First-principles data

Hg₆Cs₂S₇ in P4₂nm was studied in BEEF-vdW, where its ΔEf equals -0.34 eV per atom.
Within rVV10, zinc-blende BeS is found to have a ΔEf of -1.14 eV per atom. In experiments on it, the formation enthalpy is -56 kcal/mol (zincblende, 298.15 K, solution calorimetry).
Within SCAN, β-NaFeO2-type InLiS₂ is found to have a calculated energy band gap of 2.72 eV. Experimentally, it has a band gap of 3.57 eV (orthorhombic, direct).
CoTiO3 in R-3 (on the r2SCAN+U structure) was studied in r2SCAN+U with independent particles and G0W0's gap, at 589 nm, where its refr. index equals 2.67 and its birefringence equals 0.200.
rhombohedral AlLaO₃ in R3̄c was studied in rev-vdW-DF2, where its mean atomic volume equals 11.0 A^3/atom. Experimentally, it has a volume of 11.05 Å³/atom (diffraction).
Within HSE06 hybrid DFT, TbN in Fm-3m is found to have a mean atomic volume of 14.9 A^3/atom. When it is measured, the volume is 15.01 Å³/atom (diffraction).
Within r2SCAN+rVV10, chalcopyrite FeCuS₂ is found to have a compressional wave velocity vp of 5.32 km/s, a transverse acoustic velocity of 2.47 km/s and a Debye temperature of 315 K. Experiment gives FeCuS2 (I-42d) a longitudinal speed of sound of 4.72 km/s (tetragonal chalcopyrite, ceramic, 300 K, ultrasonic 5 MHz transducer), a transverse speed of sound of 2.536 km/s (tetragonal chalcopyrite, ceramic, 300 K, ultrasonic 5 MHz transducer) and a Debye temperature of 319 K (tetragonal chalcopyrite, ceramic, 300 K, from elastic constants, derived from ultrasonic sound velocities).
K₂ZnC₄N₄ in Fd3̄m was studied in PBE0, where its mean atomic volume equals 22.9 A^3/atom. Measurements on it find a volume of 22.41 Å³/atom (diffraction).
rock-salt LaTe in Fm-3m was studied in LAK, where its ΔEf equals -1.64 eV per atom. In experiments on it, the formation enthalpy is -279.2 kJ/mol, or -1.447 eV/atom (298 K, Knudsen effusion mass spectrometry).
rock-salt PrAs was studied in BLYP, where its mean atomic volume equals 29.7 A^3/atom. Measurements on it find a volume of 26.96 Å³/atom (diffraction).
pyrite FeS2 in Pa-3 was studied in r2SCAN+rVV10, where its atomization energy per atom equals 4.26 eV per atom. Experimentally, it has a cohesive energy of 1152.1 kJ/mol (298.15 K, atomisation enthalpy at 298 K).
Within DFT-LDA, orthorhombic Sb₂S₃ is found to have a cell parameter a of 11.032 Å, a b-axis lattice constant of 3.811 Å and a c of 10.801 Å. In the lab, it shows a = 11.334 Å (powder XRD, on the paper's own axes).
L12 Pt₃Tm was studied in RPBE, where its mean atomic volume equals 17.5 A^3/atom. As measured, it has a volume of 16.48 Å³/atom (diffraction).
Within r2SCAN meta-GGA, perovskite CuKF₃ in I4/mcm (remark: without LO-TO splitting) is found to have a highest Γ-point phonon frequency of 496 cm^-1.
AuCl3 in P21/c was studied in HSE06+D3, where its calculated energy band gap equals 2.48 eV.
Within GGA-PBE, InSmBa₂Se₅ in Cmc2₁ is found to have a ΔEf of -1.65 eV per atom.
Mo₂FeRbO₈ in P3̄m1 was studied in revTPSS, where its ΔEf equals -1.81 eV per atom.
delafossite FeCuO₂ was studied in GGA-PBE (remark: in its own antiferromagnetic order), where its magnetic moment per atom equals 0.00 Bohr magnetons per atom. In experiments on FeCuO2 (R-3m), the saturation moment per atom is 1.25 μB (delafossite, rhombohedral, powder, in a saturating field, 8 K, pulsed-field magnetization).
BaV₂O₈Se in Pnma was studied in revPBE (remark: it relaxed far from the starting structure), where its ΔEf equals -2.03 eV per atom.
Within r2SCAN, harmonic, Al2W3O12 in Pbcn (remark: without LO-TO splitting) is found to have a highest Γ-point phonon frequency of 1059 cm^-1.
MnBi₂Te₄ in R3̄m was studied in GGA-PBEsol, where its bulk modulus equals 35 GPa.
3C-SiC in F-43m (on the r2SCAN structure) was studied in r2SCAN with independent particles and r2SCAN's gap, at 589 nm, where its refr. index equals 2.64 and its birefringence equals 0.000. Measurements on it find a refractive index of 2.647 (β, at 589 nm). Measurements on SiC (phase not stated) find a size of the birefringence of 0.043 (visible).
Within LAK, alpha-GaTe is found to have a ΔEf of -0.46 eV per atom. In the lab, it shows a formation enthalpy of -78.8 kJ/mol (298 K, calorimetry).
diamond-cubic Ge in Fd-3m was studied in r2SCAN meta-GGA, where its bulk modulus equals 72 GPa. Experimentally, Ge (Fd-3m) has a bulk modulus of 75 GPa (4-coordinated).